Computed values

Calculations on LiTiRhGe in F4̄3m, No. 216 (on the lattice of LiHfRhGe) with HSE06 hybrid DFT yield a calculated smallest valence-to-conduction band gap at the same k-point of 2.168 eV.

With r²SCAN+SOC, we obtain for Pt₂CoAl in P4/mmm, No. 123 a DOS near EF (about ±0.2 eV) of 0.388 states/eV per atom, a largest local magnetic moment (spin contribution) of 1.956 μ_B and a largest orbital moment magnitude on any atom of 0.047 μ_B.

With HSE12s, we obtain for dhcp Pd in P63/mmc (-0.8% uniaxial strain along [11-20]) a calculated E_gap of 0.0 eV. Experimentally, unstrained Pd (Fm-3m) has a band gap of 0 eV (a metal, no gap).

With DFT (PBEsol), we obtain for Mg₆Ir₂Au in P3̄m1, No. 164 a lowest optical phonon frequency at Γ (imaginary shown as negative) of 47.20 cm-1, an e-ph resistivity at 300 K (I ∥ ab) of 17.16 micro-ohm cm, a c-axis electron-phonon resistivity at 300 K of 24.94 micro-ohm cm, a λep of 0.486 and a 300 K electron mean free path of 10.55 nm.

With HSEsol, we obtain for vanadium phosphide (VP) in I4₁md, No. 109 a volume per atom of 13 Å³ per atom. Measurements on VP (P63/mmc) find a volume of 13.62 Å³/atom (diffraction).

Calculations on ordered CdS₀.₇₅Te₀.₂₅ in Cm, No. 8 (-0.5% uniaxial strain along [100]) with DFT (PBEsol) (remark: without LO-TO splitting) yield a maximum zone-center phonon frequency (no LO-TO splitting) of 279 cm-1.

With DFT (PBEsol), we obtain for Co2ZnGe2 in P-3m1 an enthalpy of formation of -0.2 eV per atom.

Calculations on CuAuF4 in C2/m with vdW-DF2 yield a net magnetic moment μ of 0.0 μB/atom.

Calculations on zinc titanium nitride (ZnTiN₂) in I4̄2d, No. 122 (+3% biaxial strain in the (001) plane) with HSE06 hybrid DFT yield a calculated smallest valence-to-conduction band gap at the same k-point of 3.612 eV.

Calculations on Pt6InSi in P4/mmm with MVS yield a DOS near EF (about ±0.2 eV) of 0.496 states/eV per atom.

Calculations on YGa₂AlN₄ in I4̄, No. 82 with DFT (PBEsol) yield a volume per atom of 13 Å³ per atom.

Calculations on LaAuSO₂ in P2₁, No. 4 with r2SCAN meta-GGA yield an enthalpy of formation of -1.6 eV per atom.

Calculations on hexagonal close-packed magnesium with HSE06 hybrid DFT yield a DOS near EF (about ±0.4 eV) of 0.328 states/eV per atom.

With HSEsol, we obtain for CsYTeSe in R3m, No. 160 (on the lattice of CsAcTeSe) a calculated E_gap of 2.6 eV.

With DFT (PBEsol), we obtain for KZnP in P6₃/mmc, No. 194 a volume per atom of 24 Å³ per atom. Experimentally, it has a volume of 24.48 Å³/atom (diffraction).

Calculations on ordered Mg₀.₂Hg₀.₈S₀.₂Te₀.₈ in I4̄m2, No. 119 (+1.5% biaxial strain in the (001) plane) with r²SCAN+D4 yield an energy relative to the unstrained structure of 1.668 meV/atom and a mean in-plane stress σ∥ (positive = tensile) of 0.539 GPa.

Calculations on SrPtTeO₆ in P312, No. 149 (-1.5% biaxial strain in the (0001) plane) with r2SCAN meta-GGA yield a calculated E_gap of 2.9 eV.

Calculations on HAlS₂ in R3m, No. 160 with SCAN+rVV10 yield a calculated E_gap of 3.3 eV.

Calculations on CaY₂SnO₆ in R3, No. 146 (+3% biaxial strain in the (10-10) plane) with G0W0+BSE yield a n_BSE(589 nm) of 2.053.

With evGW0@PBEsol, we obtain for ScBiO₃ in R3̄, No. 148 a calculated smallest valence-to-conduction band gap at the same k-point of 3.223 eV.

With DFT (PBEsol), we obtain for WCo₃In₂ in P4/mmm, No. 123 an enthalpy of formation of 0.1 eV per atom.

Calculations on Hg₃GeO₄ in P1, No. 1 with HSE06+D3(BJ) yield a calculated E_gap of 3.0 eV.

Calculations on strontium molybdate (SrMoO₄) in R3̄m, No. 166 (on the lattice of SrUO4) with DFT (PBEsol) (remark: doubtful: two programs disagree under PBEsol; without LO-TO splitting) yield a maximum zone-center phonon frequency (no LO-TO splitting) of 744 cm-1. In experiments on unstrained SrMoO4 (I41/a), the highest zone-centre phonon is 886 cm⁻¹ (powder, FT-Raman).

With MACE-MPA-0 (machine-learned potential), we obtain for ordered ZnSn₀.₅Si₀.₅N₂ in I4̄, No. 82 a Voigt–Reuss–Hill shear modulus of 79.36 GPa, an isotropic Young's modulus in the Voigt–Reuss–Hill (VRH) scheme of 202.1 GPa, an elastic stiffness coefficient c11 of 205.9 GPa, an elastic stiffness coefficient c12 of 115.7 GPa, an elastic stiffness coefficient c13 of 120.4 GPa and an elastic stiffness coefficient c33 of 211.5 GPa.